First-principles data

HSE06 gives the neutral tellurium vacancy (V$_{\mathrm{Te}}$) (7-fold site) in SrTe$_2$ [Pnma, No. 62] (24-atom host supercell, Sr-rich regime) (remark: doubtful: it includes the strain energy of another functional's geometry) a defect formation energy of -0.7 eV. r2SCAN+rVV10 predicts that the (001) surface of Cr2Rh3Pt4 [C2/m] (7.6 Å film) (remark: not the ground state; doubtful) has a work function of 4.8 eV. HSE06 predicts that the (010) surface of Cd5S3Se2 [Imm2] (10.5 Å film) has a calculated band gap of 2.3 eV. PBEsol gives a carbon-on-sulfur substitution (C$_{\mathrm{S}}$) (4-fold site) in Nb$_3$S$_4$ [P6$_3$/m, No. 176] (x_C = 12.5%) a density of states within about 0.4 eV of the Fermi level of 0.448 states/eV per atom. LDA predicts that Ta$_3$Ir$_5$ [Cmmm, No. 65] has a density of states within about 0.4 eV of the Fermi level of 0.689 states/eV per atom. PBEsol predicts that Zr4Mo3WSi4 [C2/m] has a density of states within about 0.4 eV of the Fermi level of 0.559 states/eV per atom and an energy of mixing from ZrMoSi and ZrWSi in the I4/mmm structure of -0.225 meV/atom. PBEsol predicts that the (11-20) surface of Cu4Al3 [R3m] (5.4 Å film) has a surface energy of 1.4 J/m². LDA predicts that the (100) surface of AlBN2 [P-4m2] (7.0 Å film) (remark: doubtful: it includes the strain energy of another functional's geometry) has a surface energy of 2.6 J/m². SevenNet-l3i5 (machine-learned potential) predicts that a neutral Na vacancy in K2NaI3 [Immm] (30-atom cell, from the pure elements) has a defect formation energy of 1.9 eV. HSEsol predicts that the (10-10) surface of Mg4NiAu2 [R-3m] (3.9 Å film) has a density of states within about 0.2 eV of the Fermi level of 0.343 states/eV per atom. mBEEF predicts that the (0001) surface of Ca$_2$Pd$_6$Si [R$\bar{3}$m, No. 166] (15.1 Å thin film) has a work function of 4.5 eV. LDA gives the (10-10) surface of Ti2Al [P-62m] (4.3 Å film) a work function of 3.5 eV. vdW-DF predicts that a rhenium-on-silicon substitution (Re$_{\mathrm{Si}}$) (site 1 of 2) in α-Si$_3$N$_4$ (1/12 substitution) (remark: doubtful) has a calculated widest gap near the Fermi level of 1.598 eV. Measurements on undoped Si3N4 (P31c) find an optical gap of 5.6 eV (powder, diffuse reflectance edge). SevenNet-0+D3(BJ) (machine-learned potential) predicts that a neutral indium-on-gallium antisite (In$_{\mathrm{Ga}}$) (site 2 of 2) in In$_2$Ga$_2$Al$_3$P$_7$ [P1, No. 1] (pure-element reservoirs, 28-atom supercell) has a defect formation energy of 0.5 eV. LDA gives Au$_3$InAl [P2$_1$/m, No. 11] (remark: doubtful: it includes the strain energy of another functional's geometry) an energy of formation of -0.2 eV per atom. PET-OMAD-S (machine-learned potential) predicts that the (010) surface of MgCdSSe [Cm] (10.4 Å film) has a surface energy of 0.4 J/m². PET-OMat-S (machine-learned potential) gives Sc$_2$NiAg [P4/mmm, No. 123] (remark: without LO-TO splitting) a top optical phonon of 236 cm⁻¹. r²SCAN predicts that the (11$\bar{2}$0) surface of Ge$_2$Si$_7$C [R3m, No. 160] (7.5 Å thin film) has a density of states within about 0.2 eV of the Fermi level of 0.285 states/eV per atom. PBEsol gives a nickel-on-iron substitution (Ni$_{\mathrm{Fe}}$) in FeAl$_3$Si$_2$ [Pbcn, No. 60] (1/4 substitution) (remark: doubtful) a substitution energy of 0.5 eV. HSE06 gives an arsenic-on-cobalt substitution (As$_{\mathrm{Co}}$) (6-fold site) in Hf$_4$Co$_7$Ge$_6$ [Im$\bar{3}$m, No. 229] (1/14 substitution) (remark: doubtful: it includes the strain energy of another functional's geometry) a substitution energy of -3.5 eV. PET-OMat-S (machine-learned potential) predicts that Ti$_2$V$_6$C$_4$AsP$_3$ [Cm, No. 8] has a shear modulus (Hill average) of 122.0 GPa, a Young's modulus (Hill average) of 303.6 GPa, a highest zone-centre vibration of the computed cell of 645.8 cm⁻¹, an energy of mixing from TiV3C2P2 and TiV3C2As2 in the P3m1 structure of 5.005 meV/atom, a Poisson's ratio (Hill average) of 0.244 and a longitudinal speed of sound in a polycrystal of 8.113 km/s. MEAM (force field) predicts that Pt5Cu7 [C2/m] (remark: without LO-TO splitting) has a top optical phonon of 200 cm⁻¹. HSE06 gives a bismuth-on-tantalum substitution (Bi$_{\mathrm{Ta}}$) in B-Ta$_2$O$_5$ (1/8 substitution) a calculated widest gap near the Fermi level of 3.268 eV and a calculated gap between filled and empty levels of 3.268 eV. As measured, undoped Ta2O5 (Amm2) has a band gap of 4.0 eV (powder, diffuse reflectance). r2SCAN+D3(BJ) predicts that a freestanding sheet of TiVPtSe$_6$ [Cm, No. 8] (thickness of 2 layers) has a net moment of 0.1 μB per atom. AM05 predicts that the (010) surface of Hf$_6$In$_5$Sb [Cmmm, No. 65] (19.8 Å thin film) has a work function of 3.6 eV. r²SCAN gives Pt$_2$SSe$_3$ [Cm, No. 8] a density of states within about 0.4 eV of the Fermi level of 0.150 states/eV per atom. r2SCAN+rVV10 predicts that the (10-10) surface of Zr2Co3Al [P63/mmc] (8.7 Å film) has a surface energy of 2.7 J/m². PBEsol+D3(BJ) predicts that ordered In₂Te₀.₂₅Se₀.₂₅S₀.₅ [#8] has a density of states within about 0.4 eV of the Fermi level of 0.309 states/eV per atom. HSE12s gives a neutral vacancy on the Ru sublattice (V(Ru)) in tetragonal CeRu₂P₂ [I4/mmm] (calculated in a cell of 25 atoms) a density of states within about 0.4 eV of the Fermi level of 0.461 states/eV per atom. r²SCAN gives K$_4$In$_3$GaS$_8$ [P1, No. 1] a volume of 28 Å³ per atom. r2SCAN+D3(BJ) predicts that a freestanding sheet of AlTe [C2/m, No. 12] (1-layer) has an electron affinity of 3.0 eV. PBEsol gives a neutral native bromine interstitial (Br$_{\mathrm{i}}$) in YTlGeBr$_6$ [P312, No. 149] (supercell of 27 atoms) (remark: doubtful) a net spin moment of the cell of 0.500 μB and a largest spin moment on one atom of 0.106 μB.